DFT results

According to MACE-MPA-0 (machine-learned potential), KAuCl4 (C2/c) has an energy of formation of -1.05 eV/atom. Experiment gives KAuCl4 (P21/c) a formation enthalpy of -609 kJ/mol, or -1.052 eV/atom (isoperibol solution calorimetry).

At the DFT-PBEsol level, Hf4InC2Sb (P-6m2) shows an energy of formation of -0.81 eV/atom.

At the rVV10 level, Pb2CdO2I2 (C2/m) shows an energy of formation of -1.18 eV/atom.

According to r²SCAN+rVV10, Be2Si2P3As (P1) (ordered, space group P1, 58% unlike pairs) (remark: doubtful: it includes the strain energy of another functional's geometry) has an energy of formation of -0.37 eV/atom.

At the DFT-PBEsol level, In2Ga5N5Sb2 (R3m) shows an energy of formation of -0.14 eV/atom.

According to DFT-PBEsol, SrOsFeO6 (P-31m) (remark: not the ground state) has an energy of formation of -1.57 eV/atom.

According to WC, Sc3InO6 (R3) (remark: doubtful: it includes the strain energy of another functional's geometry) has an energy of formation of -3.27 eV/atom.

According to rVV10, Zr2S3Se (Cm) has an energy of formation of -1.27 eV/atom.